Calculations on ordered Ge<sub>0.875</sub>Si<sub>0.125</sub> [No. 115] (uniaxially strained by +2% along [100]) with GGA-PBEsol yield a volume of 23 Å³ per atom.

Calculations on C<sub>20</sub>H<sub>13</sub>Br<sub>2</sub>As [No. 2] with HSE06+D3 yield a computed smallest direct gap of 3.998 eV.

Calculations on AgSbF6 [Fm-3m] with HSE06+BSE yield a binding energy of the lowest direct exciton of 1.400 eV.

With SCAN, we obtain for YPdHg [P-62m] a density of states within about 0.2 eV of the Fermi level of 0.616 states/eV per atom.

In the lab, SrF2 (Fm-3m) shows a volume of 15.54 Å³/atom (diffraction). Calculations on Ni2In-type SrF<sub>2</sub> with r2SCAN meta-GGA yield a volume of 14 Å³ per atom.

With r2SCAN meta-GGA, we obtain for a two-dimensional crystal of ordered NbS<sub>1.5</sub>Te<sub>0.5</sub> (uniaxial strain of -1.6% parallel to the shortest primitive vector) a lattice constant a of 3.383 Å, a lattice constant b of 5.979 Å, a mean distance to the nearest neighbour of 2.522 Å, a height between the outermost atoms of 3.532 Å, a shortest distance from S to its first shell of neighbours of 2.450 Å and a longest distance from S to its first shell of neighbours of 2.502 Å.

With DD-r2SCANH, we obtain for Ga2SbP [Pmc21] a computed smallest direct gap of 0.894 eV.

Calculations on Fe5Si [P-3m1] (+1% biaxial strain in the (0001) plane, other dimensions held) with PET-OMat-S (machine-learned potential) yield an energy relative to the unstrained cell of 2.890 meV/atom and a mean in-plane stress, positive in tension of 4.024 GPa.

Calculations on AuCuBi<sub>2</sub>O<sub>2</sub>Se<sub>2</sub> [No. 115] with r2SCAN meta-GGA yield a formation energy of -0.6 eV per atom.

Calculations on MgIn<sub>2</sub>Se<sub>4</sub> [No. 82] with mBEEF yield a computed band gap of 2.1 eV.

Calculations on CsPH [No. 12] (in the CsAsH lattice) with HSE06 hybrid DFT yield a computed smallest direct gap of 1.694 eV.

Calculations on Zr<sub>4</sub>RhPdP<sub>2</sub> [No. 6] with PET-OMat-S (machine-learned potential) yield a lowest optical phonon at the zone centre (negative if imaginary) of 97.63 cm⁻¹.